Computed values

orthorhombic ordered Sn₀.₇₅Ge₀.₂₅O₂ (Immm), point defect V_Sn (q = 0) (site 1 of 2), 24-atom simulation cell by GGA-PBEsol => mean outward shift of the defect site's first shell of neighbours 0.043 Å, largest shift of a host atom 0.087 Å
ZrTa5C6 (P-3m1), Se substituting for C (site 1 of 3), 1 in 24 by GGA-PBEsol (remark: doubtful) => substitution energy 2.41 eV
hexagonal Mg₃Sc (P6₃/mmc) by r2SCAN+rVV10 => energy of mixing from Sc and Mg in the P63/mmc structure -38.52 meV/atom
Te (Pm-3m), (001) surface, 9.6 Å film by r²SCAN => surface energy 0.17 J/m2
orthorhombic ordered Cs₀.₂₅K₀.₇₅AgO (Imm2) by LDA => mean electron mass 0.54 m_e
M'-yttrium tantalate (P2/c) by GGA-PBE => energy of formation -3.29 eV/atom; vs experiment: formation enthalpy -2067 kJ/mol (M' monoclinic, powder, 298 K, oxide melt solution calorimetry with literature oxide enthalpies)
In2Al3N5 (R-3m), neutral N vacancy (site 3 of 3), 40-atom cell by LDA => calculated widest gap near the Fermi level 0.680 eV, calculated gap between filled and empty levels 0.000 eV
orthorhombic MoW₂VS₈ (Pmm2) by PET-OMAD-S (machine-learned potential) (remark: doubtful: it includes the strain energy of another functional's geometry) => energy of mixing from W3VS8 and Mo3VS8 in the Pmm2 structure -1.636 meV/atom